orthorhombic ordered GaP0.25As0.25Sb0.5 (#25), -1.5% axial strain in the [010] direction
functional: SevenNet-0+D3(BJ) (machine-learned potential)
volume: 25 Å³/atom

MgZn3O4 (Pmmm)
functional: SCAN0
computed smallest direct gap: 4.375 eV
experiment: Mg0.25Zn0.75O (alloy, wurtzite, P63mc): band gap 3.8 eV (film, 300 K, optical absorption)

cubic Cs3 F1 O4 Te1 (#215)
functional: SevenNet-l3i5+D3(BJ) (machine-learned potential)
bulk modulus: 24 GPa

tetragonal Bi1 Ca2 Rb2 Sb1 (#99)
functional: GGA-PBEsol
electron effective mass: 0.19 m_e

Sr3PbO4 (Pm-3m)
functional: SevenNet-0 (machine-learned potential)
longitudinal speed of sound in a polycrystal: 4.482 km/s
transverse speed of sound in a polycrystal: 2.481 km/s
elastic Debye temperature: 314.9 K

tetragonal Mn1 Si2 (#123)
functional: DFT-LDA
remark: doubtful: differences from other cells or methods may come from unequal k-meshes, smearings or other settings
lowest optical phonon at the zone centre (negative if imaginary): 245.6 cm⁻¹

tetragonal Ga3 Ni1 Rh2 (#123)
functional: HSE
formation energy: -0.7 eV/atom

tetragonal C4 Ge1 Pb5 (#119)
functional: PET-OMat-S (machine-learned potential)
remark: without LO-TO splitting
highest zone-center phonon: 490 cm-1

CsRbGeBr3Cl (I4mm)
functional: HSE
remark: doubtful: the cell and its end members may not have kept one structure
energy of mixing from CsRbGeBr4 and CsRbGeCl4 in the I4mm structure: 12.53 meV/atom

orthorhombic Ag1 Ga2 La1 Zn1 (#22)
functional: r²SCAN
density of states within about 0.4 eV of the Fermi level: 0.384 states/eV per atom

monoclinic Nb1 Pd1 S4 Se2 Ta1 (#8)
functional: HSE06+D3(BJ)
formation energy: -1.0 eV/atom

hexagonal Nb1 S1 (#187)
functional: GGA-PBEsol
remark: without LO-TO splitting
highest zone-center phonon: 375 cm-1